| compound | symmetry | case | experiment | theory | remark | result |
|---|---|---|---|---|---|---|
| IrPtGeSi | Pm | - | - | LAK | doubtful: it includes the strain energy of another functional's geometry | formation energy -0.58 eV atom⁻¹ |
| B27 TiSi | - | - | - | MACE-MPA-0 (machine-learned potential) | - | softest optical mode frequency at q = 0 (negative if unstable) 136.8 1/cm |
| ordered Mg<sub>0.5</sub>Cd<sub>0.5</sub>Co<sub>2</sub>O<sub>3</sub> | P3m1, trigonal | - | - | PBE | - | theoretical energy band gap 0.00 eV |
| ordered W<sub>0.25</sub>Mo<sub>0.75</sub>N | P6<sub>3</sub>mc, hexagonal | - | - | PET-MAD-S 1.6 (machine-learned potential) | without LO-TO splitting | top zone-centre optical mode 616 1/cm |
| Pb2STe | P4/mmm | - | - | PBEsol | - | lattice parameter a 4.389 angstrom; cell parameter along the c axis 6.210 angstrom; D<sub>calc</sub> 7.969 g/cm3; average distance from each atom to its closest neighbor 3.103 angstrom |
| ErCuNiSi<sub>2</sub> | I-4m2, tetragonal | - | - | PBE | - | average volume per atom 15.4 Å³ per atom |
| ordered Hf<sub>0.25</sub>Ti<sub>0.75</sub>Si<sub>0.75</sub>Ge<sub>0.25</sub> | Pm, monoclinic | +2% axial strain in the [001] direction | - | PET-OMAD-S (machine-learned potential) | - | average volume per atom 15.5 Å³ per atom |
| GdScF<sub>6</sub> | P-3m1, trigonal | - | - | SevenNet-l3i5+D3(BJ) (machine-learned potential) | - | formation energy -3.99 eV atom⁻¹ |
| GaBP<sub>2</sub> | P-6m2, hexagonal | - | - | rVV10 | - | incompressibility 50 GPa |
| Zr2CSi | Pmc21 | on the lattice of Ti2CSi | - | RPBE | - | D(E) averaged from about 0.2 eV below to about 0.2 eV above E<sub>F</sub> 0.151 states/eV per atom |
| CoCl2 | C2/m | - | CoCl2 (rhombohedral, R-3m): ordered moment 3.1 μB (for Co, neutron diffraction) | r2SCAN+rVV10 | - | highest spin moment of any atom 2.597 Bohr magnetons |
| CoCuAg2 | P4/mmm | - | - | EAM (force field) | - | softest optical mode frequency at q = 0 (negative if unstable) 92.30 1/cm |
| L12 Pd3Au | Pm-3m | - | - | PBEsol | - | average volume per atom 15.2 Å³ per atom |
| Ge<sub>2</sub>N<sub>2</sub>O | Cmc2<sub>1</sub>, orthorhombic | -3% (010) biaxial strain | unstrained Ge2N2O (Cmc21): volume 13.68 Å³/atom (diffraction) | PBE | - | average volume per atom 13.7 Å³ per atom |
| Sc<sub>2</sub>InGa<sub>3</sub>N<sub>6</sub> | Pm, monoclinic | +1% (001) biaxial strain | - | PET-OMAD-S (machine-learned potential) | - | E<sub>strain</sub> 2.910 meV/atom; mean biaxial stress (tension positive) 4.311 GPa |
| LiGaO<sub>2</sub> | P4mm, tetragonal | - | LiGaO2 (Pna21): band gap 5.2 eV | LAK | - | theoretical energy band gap 0.60 eV |